Computed values

At the Boltzmann equation in PET-MAD (on a structure that the potential relaxed and DFT didn't) level, SrTa2S4 in Pmm2 (temperature: 300) shows an average lattice thermal conductivity at room temperature from the Boltzmann transport equation with a machine-learned potential of 12.30 W/mK, a largest eigenvalue of the κ$_{l}$ tensor at room temperature (MLIP + BTE) of 18.00 W/mK, a lowest directional lattice thermal conductivity at room temperature from the Boltzmann transport equation with a machine-learning interatomic potential of 5.50 W/mK, a max/min LTC anisotropy at room temperature (MLIP-BTE) of 3.25, a direction-averaged LTC in the isotopically pure limit at room temperature (MLP-based phonon BTE) of 12.40 W/mK and an average phonon linewidth as a percentage of frequency at room temperature from a BTE calculation with a machine learning potential (MLP) of 0.6 %. At the HSE06 level, ordered Rb$_{0.5}$K$_{0.5}$Te in Pmc2$_{1}$ shows a calculated direct band gap of 1.68 eV. At the r²SCAN+rVV10 level, K$_{2}$Ge$_{2}$O$_{5}$ in Cc shows a formation energy per atom of -1.95 eV per atom. According to r2SCAN, M'-YTaO4 in P2/c has a volume per atom of 12.3 Å3/atom. When it is measured, the volume is 12.25 Å³/atom (diffraction). According to r2SCAN, Ba$_{3}$Ir$_{2}$H$_{12}$ (barium iridium hydride) in P-3m1 has a total magnetic moment per atom of 0.00 μB per atom. At the r2SCAN level, BiBO3 in Cc shows a ρ$_{calc}$ of 6.92 g/cm3, a decomposition energy ΔE$_{d}$ (compound minus competing phases) of 4 meV per atom and a cohesive energy per atom of 5.38 eV per atom. According to r2SCAN, Ni2Zn3 in P4132 has a formation energy per atom of -0.17 eV per atom. At the r²SCAN+rVV10 level, AuI$_{2}$Br in P4$_{1}$2$_{1}$2 shows a total magnetic moment per atom of 0.00 μB per atom.